| compound | symmetry | method | atomic volume [Å³/atom] | measured |
|---|---|---|---|---|
| La2SnSbTe2 | P-4m2 | r2SCAN+rVV10 | 31.1 | - |
| RbTaB6O12 | R-3c | r2SCAN+rVV10 | 11.4 | - |
| NaNbSe2 | P63/mmc | r2SCAN+rVV10 | 20.1 | volume 20.10 Å³/atom (diffraction) |
| RbNbO3 | R3m | r2SCAN+rVV10 | 13.5 | RbNbO3 (P-1): volume 17.24 Å³/atom (diffraction) |
| α-GeTe | R3m | r2SCAN | 28.0 | GeTe (Fm-3m): volume 27.16 Å³/atom (diffraction) |
| Ba2TiSnO6 | R-3m | r2SCAN | 13.4 | - |
| CsGa2SnGe3Te2 | Amm2 | r2SCAN | 30.4 | - |
| Th3CdN | Pm-3m | PBEsol | 24.1 | - |
| LaIrSb2 | P4/nmm | r2SCAN | 25.1 | - |
| ZrPoTe2Cl6 | P2 | HSE06+D3 | 29.2 | - |
| D023 HfAl3 | I4/mmm | PBEsol | 16.8 | - |
| InGeP | R3m | r2SCAN | 24.8 | - |
| anatase TiO2 | I41/amd | vdW-DF3-opt2 | 11.4 | volume 11.37 Å³/atom (298 K, diffraction) |
| Li3Hg | P63/mmc | PBE | 17.9 | Li3Hg (Fm-3m): volume 17.65 Å³/atom (diffraction) |
| SrMg2Pd | Cmcm | r2SCAN | 25.4 | - |
| Li2VWO6 | P1 | r2SCAN | 9.9 | - |
| Cs6K2O | I4/mmm | r2SCAN+rVV10 | 78.3 | - |
| Sr2AcN2Cl | P-3m1 | r2SCAN | 22.5 | - |
| ZrAl2Si | I4/mmm | r2SCAN | 16.7 | - |
| Tl2SiF6 | P-3m1 | r2SCAN+rVV10 | 14.8 | - |
| Ba3SrPb3Si | Imm2 | r2SCAN | 38.0 | - |
| Ca3B2N4 | Pm-3m | r2SCAN | 14.1 | - |
| NaH | Fm-3m | r2SCAN+rVV10 | 13.6 | volume 14.53 Å³/atom (diffraction) |
| Au3Si | Pnma | r2SCAN | 17.5 | - |
| Mn2GaAl | I4/mmm | r2SCAN | 14.0 | - |
| TaSeS | P63mc | r2SCAN | 21.9 | - |
| Tl2Al2Sb2O7 | P-3m1 | HSE06 | 18.5 | - |
| ordered Ga0.75Al0.25Sb | I-42m | r2SCAN+rVV10 | 28.6 | - |
| ZrNI | Cc | r2SCAN+rVV10 | 24.5 | - |
| PoSe2 | Pnnm | r2SCAN+rVV10 | 29.9 | - |
| Ca3Ag4Pb2 | P-6m2 | r2SCAN | 24.9 | - |
| CrP3 | Pnma | r2SCAN | 16.7 | - |